revPBE gives a (111) film of Ir2P (about 10 Å thick) a WF of 4.80 eV. LDA predicts that the rock-salt hafnium carbide (001) surface (d_slab = 11.6 Å) has a WF of 4.50 eV. Experiment gives HfC (Fm-3m) a work function of 3.47 eV (298 K). PBEsol predicts that a film with its surfaces parallel to the (100) planes of MnFeB2 (thickness: approx. 7 Å, indexing: ordered cell, substitution: V for outermost Fe) has a WF of 4.44 eV. PBEsol predicts that the Ti2Mo5 (100) surface [No. 12] (d_slab = 9.8 Å) has a WF of 3.85 eV. PBE gives the PtNiSi2 (010) surface [No. 26] (d_slab = 17.3 Å) a WF of 4.68 eV. PBE predicts that the TaReSi4 (100) surface [No. 12] (d_slab = 15.8 Å) has a WF of 5.07 eV. PBEsol predicts that the Ti2VC2N (110) surface [No. 107] (d_slab = 8.4 Å) has a WF of 3.72 eV. PBEsol gives a film with its surfaces parallel to the (001) planes of nickel diarsenide (NiAs2) (ca. 9 Å thick, outermost nickel exchanged for palladium) a WF of 4.85 eV. LDA gives the (001) surface of Al [Fm-3m] (6.0 Å film) a WF of 4.49 eV. As measured, it has a work function of 4.41 eV (fcc, (001) face). LDA gives a film with its surfaces parallel to the (001) planes of RhCo (~8 Å thick ({10-11} of the parent hexagonal lattice), outermost Co replaced by Ni) a WF of 4.97 eV. HSE06 gives the (001) surface plane of strontium disilicide (SrSi2) [No. 212] (d_slab = 8.1 Å) (remark: doubtful) a WF of 3.53 eV. PBE predicts that the TiCrN2 (110) surface [No. 123] (d_slab = 6.3 Å) has a WF of 3.38 eV. r²SCAN predicts that the rock-salt zirconium nitride (001) surface (d_slab = 6.8 Å) has a WF of 2.04 eV. In experiments on ZrN (Fm-3m), the work function is 3.9 eV. r²SCAN predicts that the Nb2RuPt (110) surface [No. 123] (d_slab = 4.0 Å) has a WF of 4.37 eV. PBEsol gives the fcc palladium (111) surface (d_slab = 6.8 Å) a WF of 5.35 eV. When the (111) surface of Pd (Fm-3m) is measured, the work function is 5.67 eV ((111) face, from a review of measurements). PBE gives the RuNi3 (100) surface [No. 59] (d_slab = 8.2 Å) a WF of 5.11 eV.